First-principles data

compound, symmetry, case, method, remark, result, experiment
Co1 La5 O16 Re3, P-1, -, DFT-r2SCAN, -, maximum local spin moment 2.690 Bohr magnetons, -
In7 P3 Sb4, Imm2, uniaxial strain ε = -0.5% along [100], MACE-MPA-0 (machine-learned potential), -, strain energy per atom 0.136 meV/atom; uniaxial stress (tension positive) -0.276 GPa, -
O6 Sn1 Sr1 Zr2, Amm2, -, DFT-PBEsol, -, enthalpy of formation -2.95 eV/atom, -
TaWAs2Cl2, P-6m2, -, r²SCAN+D3(BJ), -, enthalpy of formation -0.10 eV/atom, -
Mo1 P1, P-6m2, biaxially strained by -1.2% in the (0001) plane, DFT-PBE, -, D(E) averaged from about 0.2 eV below to about 0.2 eV above EF 0.380 states/eV per atom; Fermi-surface average of vF 6.319 10⁵ m/s; strain energy per atom 5.245 meV/atom; mean in-plane normal stress in the tension-positive convention -4.641 GPa, -
ordered Ge0.5Si0.5O2, Cm, "Cm-ordered, unlike-pair fraction 50%", MACE-MPA-0 (machine-learned potential), -, volume 19.3 A^3/atom, -
CdCl2, R-3m, +3% biaxial strain in the (0001) plane, PBE+D3, -, volume 26.1 A^3/atom, unstrained CdCl2 (R-3m): volume = 24.94 Å³/atom (diffraction)
C1 N1 Ti2 V2, Pm, -, MACE-MPA-0 (machine-learned potential), without LO-TO splitting, maximum zone-center phonon frequency (no LO-TO splitting) 619 cm^-1, -